Calculated properties

HfZr2SnSe8 (I-4) by HSE06@PBE -> calculated band gap 1.2 eV
CsCl-type TlBr (Pm-3m), on the lattice of TlI by MS2 -> calculated band gap 2.3 eV; vs lab value: unstrained TlBr (CsCl type, Pm-3m): band gap 2.68 eV (indirect)
NaSnP (P63mc) by DFT-PBEsol -> calculated band gap 0.6 eV; vs lab value: optical gap 0.95 eV (from a Tauc plot for an indirect gap, at an unstated temperature, by diffuse reflectance)
Rb4ZrSe4 (P-43m), using the Rb4TiSe4 cell parameters by DFT-HSE06 -> calculated band gap 3.7 eV
sodium sulfhydrate (P2_1/m), [001], [010] shear strain component = +5.4% by DFT (LDA) -> calculated band gap 3.1 eV
PtNiSi2 (Pmn21), -3% biaxial strain in the (001) plane, other dimensions held by DFT-PBE -> calculated band gap 0.0 eV
GaAlNP (R3m) by DFT-r2SCAN -> calculated band gap 0.0 eV
Ti3VO8 (C2/m), -0.75% biaxial strain in the (100) plane by PW91+U -> calculated band gap 1.1 eV
ordered Cd0.25Zn0.75Te (Cm), (001) plane strained biaxially by -2.25% by RPBE -> calculated band gap 0.9 eV
GaY3N4 (P-43m) by DFT-PBEsol -> calculated band gap 0.4 eV
PbZn5S6 (P3m1) by PBE0@PBE -> calculated band gap 2.1 eV
GaAlNAs (P3m1), using the GaAlNP cell parameters by DFT-PBEsol -> calculated band gap 0.0 eV
MoRuPt4Si6 (Pm) by DFT-PBE -> calculated band gap 0.0 eV
zinc blende aluminium arsenide (F-43m), at 2 GPa by GW (G0W0 from LDA) -> calculated band gap 1.9 eV; vs lab value: AlAs (F-43m) at ambient pressure: band gap 2.16 eV (298 K)
K2PtH4 (I4/mmm) by WC -> calculated band gap 2.6 eV
TiSn3Se8 (P-3m1), uniaxial [1-100] strain of +2%, laterally clamped by PBE+D3(BJ) -> calculated band gap 0.0 eV
Tl4Ga4SSe7 (Pm), (001) plane strained biaxially by +3%, remaining dimensions unchanged by r2SCAN+rVV10 (remark: doubtful: so small a gap may close between the k-points) -> calculated band gap 0.1 eV
WCo (Pm-3m) by DFT-PBEsol -> calculated band gap 0.0 eV
CrMoN2 (P3m1) by BLYP -> calculated band gap 0.0 eV
YHF (F-43m), at 8 GPa by DFT (LDA) -> calculated band gap 0.0 eV
TlScS2 (P6_3/mmc), (0001) plane strained biaxially by +1% by GW (G0W0 from PBEsol) -> calculated band gap 1.4 eV; vs lab value: unstrained TlScS2 (P63/mmc): band gap 1.51 eV (optical)
β-Si3N4 (P63/m), -2.4% uniaxial strain along [1-100] by GFN1-xTB (tight binding) -> calculated band gap 5.0 eV; vs lab value: unstrained Si3N4 (amorphous): band gap 5.0 eV (stoichiometric)
GeSSe (C2) by DFT-r2SCAN -> calculated band gap 1.8 eV
KSrIn3P4 (P-43m) by HSE06@PBE -> calculated band gap 0.9 eV